Computed values

chalcopyrite MgSiAs₂, V_As× center, periodic cell with 32 atoms by GGA-PBEsol (remark: doubtful) → net spin magnetic moment per cell 0.390 Bohr magnetons, largest local magnetic moment (spin contribution) 0.029 Bohr magnetons
ScInGa2O6 (P-3m1), neutral Sc-on-Ga antisite, 30-atom cell by GGA-PBEsol → mean outward displacement of first-shell atoms from the defect site 0.080 Å, maximum atomic displacement in the host lattice 0.091 Å
Pb2SSe (R-3m), (11-20) surface, 4.2 Å film by r²SCAN (remark: doubtful: it includes the strain energy of another functional's geometry) → surface energy σ 0.23 J/m²
AlN(110) slab (Fm3̄m, No. 225), d_slab = 15.7 Å by GGA-PBE (remark: doubtful: it includes the strain energy of another functional's geometry) → surface energy σ 3.17 J/m²
In4TeSe2S (Cm) by PET-OMAD-S+D3(BJ) (machine-learned potential) → incompressibility 32 GPa
InGaAl₂Sb₄(010) slab (Cm, No. 8), d_slab = 4.4 Å by GGA-PBEsol → average nearest-neighbor distance 2.642 Å, slab thickness between the outermost nuclei 2.952 Å, min. internuclear distance 2.602 Å
BN (P6̄m2, No. 187), atomically thin sheet, 3 ML by HSE → calculated VBM–CBM gap 5.74 eV; vs experimental value: BN (P-6m2): optical gap 6.1 eV (film, 1 layer, 10 K, deep-UV reflectance and photoluminescence)
Sb₂SeSTe (P2/m, No. 10) by PBE+D3(BJ) → incompressibility 38 GPa
rhombohedral GaF₃, Cd_Ga center, substitution level 1/8 by LAK → net spin magnetic moment per cell 1 Bohr magnetons, largest local magnetic moment (spin contribution) 0.157 Bohr magnetons
Ag₂In (R3̄m, No. 166) by GGA-PBE → heat of formation 0.03 eV atom⁻¹
In3PSb2 (P3m1), (11-20) surface, 6.7 Å film by PET-OMAD-S (machine-learned potential) → surface energy σ 0.45 J/m²
CrGeTe₂(100) slab (Pnnm, No. 58), d_slab = 6.8 Å by GGA-PBE → largest local magnetic moment (spin contribution) 3.356 Bohr magnetons
LaFe₂Si₂ (I4/mmm, No. 139) by SevenNet-0 (machine-learned potential) → cell volume per atom 16.3 A^3/atom
ScInGa₂Al₄O₁₂ (P1, No. 1) by MACE-MPA-0 (machine-learned potential) → incompressibility 156 GPa
CoRu, (001)-cut slab, thickness ~12 Å, Mn replacing the outermost Ru atoms by GGA-PBEsol → calculated VBM–CBM gap 0.00 eV
RuVCN (P3m1, No. 156), Sb_V center (next to 6 N), substitution level 1/8 by r²SCAN (remark: doubtful: the average over energy may be far from the value at the Fermi level itself, and can even change the other way) → N(E) within ~0.4 eV of E_F 0.587 states/eV per atom